First-principles data

crystal, symmetry, case, theory, remark, volume [Å³/atom], lab value
F, "I4/m, no. 87", -, r2SCAN+D3(BJ), doubtful: two programs disagree under rev-vdW-DF2, 14, -
Ba2ZnSeO6, "Fm-3m, no. 225", -, DFT (r2SCAN), -, 13, -
ordered PbSe0.6Te0.4, "C2/m, no. 12", at 1.5 GPa, DFT (r2SCAN), -, 31, -
TiHf2VO8 (titanium hafnium vanadium oxide), "C222, no. 21", +1% biaxial strain in the (100) plane, DFT (PBEsol), -, 13, -
Mg4AgAl3, P4/mmm, -, DFT (PBEsol), -, 19, -
La2C2As4ClF, "Pm, no. 6", -, PET-OMat-S (machine-learned potential), -, 26, -
B2 PdIn, -, -3% biaxial strain in the (111) plane, LAK, -, 18, -
Ag2CeN2 (silver cerium nitride), "P-3m1, no. 164", +2.4% biaxial strain in the (0001) plane, DFT (PBEsol), -, 15, -
AgSn4 intermetallic, "Ccce, no. 68", -, SevenNet-l3i5 (machine-learned potential), -, 26, -
LiRhSe2, P-3m1, at 4 GPa, hybrid DFT (HSE06), -, 17, -
C20F18N4, "P-1, no. 2", -, BEEF-vdW, -, 13, -
Sn3CoNi12 intermetallic, "P4/mmm, no. 123", -, DFT (PBEsol), -, 12, -
CIF3, "Cmc21, no. 36", +1.5% biaxial strain in the (010) plane, PBEsol+D3, -, 19, -
W2S3Se, R3m, -1.2% biaxial strain in the (0001) plane, r2SCAN+D3(BJ), -, 18, -
IrAg2CuAl4 intermetallic, "P3m1, no. 156", +1% biaxial strain in the (0001) plane, DFT (PBEsol), -, 16, -
ZrTiV3Fe intermetallic, "R3m, no. 160", -, HSE03, -, 15, -
purple plague (AuAl2), -, -, SCAN, -, 18, volume 18.00 Å³/atom (diffraction)
ordered Mg2SnS0.5Te2.5, "P3m1, no. 156", -, DFT (PBEsol), -, 26, -
K5AgAs2 (potassium silver arsenide), "R-3m, no. 166", -, hybrid DFT (HSE06), -, 33, -
CdTiSeO6, "P-31c, no. 163", -, DFT (PBEsol), -, 12, -
CoCu4Al5 intermetallic, "C2/m, no. 12", -, DFT (PBEsol), -, 13, -
TiRh4Zn2Ge (titanium rhodium zinc germanide), "P4/mmm, no. 123", P4/mmm order with 33% unlike pairs, DFT (PBEsol), -, 13, -
ZrNb2Si2C5, "P3m1, no. 156", P3m1 order with 20% unlike pairs, PET-OMat-S (machine-learned potential), -, 13, -
Pb2HgZnSe4, Pm, -, DFT (PBEsol), -, 31, -
MnFePtNi intermetallic, "Pmmm, no. 47", -, DFT (PBEsol), -, 12, -
CrB, Cmcm, -, DFT (PBEsol), -, 8, volume 8.55 Å³/atom (diffraction)
CdCr2TiO6 (cadmium chromium titanium oxide), "R3, no. 146", -, hybrid DFT (HSE06), -, 11, -
AuIn, P4/mmm, -, rSCAN, -, 21, -
Mg4Pd3Cd, R-3m, -, optPBE-vdW, -, 17, -
PbSrTi2O6 (lead strontium titanium oxide), "P4/mmm, no. 123", at 6 GPa, LAK, -, 12, -
VTi3S4Te4, "P3m1, no. 156", -, rVV10, -, 24, -
Mg2MnSe3 (magnesium manganese selenide), "Imm2, no. 44", at 1 GPa, PET-OMat-S (machine-learned potential), -, 26, -